Computed values

Crystal & Space group & Case & measured & Theory & Result \\
\hline
ScVPSb & P63mc & - & - & PET-MAD-S 1.6 (machine-learned potential) & lowest zone-center optical phonon frequency (negative if imaginary) 85.33 cm⁻¹ \\
stishovite (silicon dioxide) & P4$_2$/mnm, tetragonal & P = 4 GPa & SiO2 (P42/mnm) at ambient pressure: volume = 7.76 Å³/atom (diffraction) & SevenNet-0 (machine-learned potential) & volume per atom 7.9 Å3/atom \\
MgCdZn2O4 & P3m1 & +1% uniaxial strain along [11-20] & - & PBE & harmonic mean of the directional hole effective masses 0.662 m_e; energy difference ΔE with respect to the unstrained lattice 0.363 meV/atom; uniaxial tensile stress (negative in compression) 0.967 GPa \\
body-centered tetragonal elemental tin & I4/mmm, tetragonal & - & volume = 29.51 Å³/atom (diffraction) & PBEsol & volume per atom 26.2 Å3/atom \\
NaRbH$_2$O$_2$ & Pm, monoclinic & +3% equibiaxial strain in (001), other strain components zero & - & PBE & energy difference ΔE with respect to the unstrained lattice 3.709 meV/atom; direction-averaged in-plane stress σ$_{ip}$ (positive for tension) 1.068 GPa \\
Sn$_2$Cr$_4$O$_9$F$_2$ & C2/m, monoclinic & - & - & PBE+U & net magnetic moment μ 0.47 μB per atom \\
intermetallic CrPtPdNi & Cmmm, orthorhombic & - & - & PET-OMat-S (machine-learned potential) & bulk modulus 174 GPa \\
Hf2ZrSnS8 & P2/m & +1.2% biaxial strain in the (001) plane & - & MACE-MPA-0+D3(BJ) (machine-learned potential) & energy difference ΔE with respect to the unstrained lattice 3.330 meV/atom; direction-averaged in-plane stress σ$_{ip}$ (positive for tension) 1.962 GPa \\